Benchmark for MgAu2F8 (P21/c)

### Volume
| source | value | notes |
|---|---|---|
| lab | 14.02 Å³/atom | diffraction |
| r2SCAN meta-GGA | 13.95 Å³/atom | calculated |
| r2SCAN+rVV10 | 13.31 Å³/atom | calculated |